Simulation summary

| crystal | space group | system | measured | method | remark | theoretical band gap [eV] |
|---|---|---|---|---|---|---|
| rhombohedral As<sub>2</sub>Cs<sub>4</sub>Zn | R-3m | (11-20) face, 12.3 Å slab | - | HSE06 hybrid DFT | - | 0.91 |
| Hf3Zr4Sc5Co2Bi4 | Amm2 | - | - | HSE06 hybrid DFT | - | 0.00 |
| Ru2GeSi | P21 | (001) surface, 9.5 Å film | bulk RuSi0.5Ge0.5 (alloy, P213): band gap = 0.2 eV (electrical transport) | DFT-LDA | - | 0.00 |
| Rh4Pt5Zn | P4/mmm | (110) surface, 3.9 Å film | - | HSE06 hybrid DFT | - | 0.00 |
| monoclinic B<sub>2</sub>Ba<sub>2</sub>CoO<sub>6</sub> | C2/m | (100) face, 12.5 Å slab | - | HSE06 hybrid DFT | not the ground state | 3.94 |
| monoclinic S<sub>8</sub>Ta<sub>3</sub>V<sub>2</sub> | C2/m | - | - | HSE06 hybrid DFT | - | 0.00 |
| cubic BiLaNi | F-43m | (110) face, 9.4 Å slab | - | HSEsol | - | 0.67 |
| orthorhombic Sn<sub>2</sub>Ti | Fddd | (010) face, 9.7 Å slab | - | HSE06 hybrid DFT | - | 0.00 |
| orthorhombic Au<sub>4</sub>Hf<sub>3</sub>Ti | Fmm2 | - | - | PBEsol+DMFT | - | 0.00 |
| tetragonal Cu<sub>4</sub>P<sub>2</sub>Y | P4<sub>2</sub>/mnm | - | - | HISS | - | 0.00 |
| cubic AtH<sub>4</sub>N | P-43m | (110) face, 9.2 Å slab | - | HISS | - | 3.53 |
| Ca<sub>2</sub>Cu<sub>3</sub> | - | slab model of the (10-10) surface, thickness ≈ 11 Å | - | HISS | - | 0.00 |
| GeTe<sub>4</sub>Y<sub>5</sub> | - | slab model of the (001) surface, approximately 9 Å thick, with Lu on the outermost Y sites | - | HSE06 hybrid DFT | - | 0.00 |
| monoclinic MoSe<sub>2</sub>Te<sub>2</sub>V | Pm | isolated sheet, 2-layer | - | HSE06 hybrid DFT | - | 0.00 |
| tetragonal GeMo<sub>4</sub>Si<sub>2</sub>V | I4/mcm | (101) face, 4.3 Å slab | - | HSE06 hybrid DFT | - | 0.00 |
| orthorhombic NbW | Cmmm | (010) face, 9.1 Å slab | - | HSE06 hybrid DFT | - | 0.00 |
| orthorhombic Co<sub>2</sub>NiPd<sub>6</sub> | Fmmm | (100) face, 3.8 Å slab | - | HSE06 hybrid DFT | - | 0.00 |
| tetragonal Co<sub>4</sub>Ti<sub>5</sub>W | P4/mmm | (110) face, 6.4 Å slab | - | DFT (PBEsol) | - | 0.00 |
| Ca2Au2Al | C2/c | (100) surface, 9.8 Å film | - | HSE06 hybrid DFT | - | 0.00 |
| tetragonal Ge<sub>2</sub>Ni<sub>2</sub>Sr | I4/mmm | (101) face, 15.3 Å slab | bulk Ge2Ni2Sr (ThCr2Si2 type, I4/mmm): band gap = 0 eV (a metal, no gap) | rVV10 | - | 0.00 |
| Al<sub>2</sub>CuSc<sub>3</sub> | - | slab model of the (101) surface, parent-cubic {310} orientation, thickness of about 12 Å, with replacement of the outermost aluminum by magnesium | - | DFT (PBEsol) | - | 0.00 |
| monoclinic BiTe<sub>4</sub>Tl<sub>5</sub> | C2/m | (010) face, 9.0 Å slab | - | HISS | - | 1.23 |
| beta-NaFeO2-type CdGeN<sub>2</sub> | - | (010) face, 3.4 Å slab | - | r2SCAN meta-GGA | - | 1.65 |
| monoclinic Al<sub>4</sub>AsInPSb<sub>3</sub> | Cm | - | - | HSE06 hybrid DFT | - | 1.51 |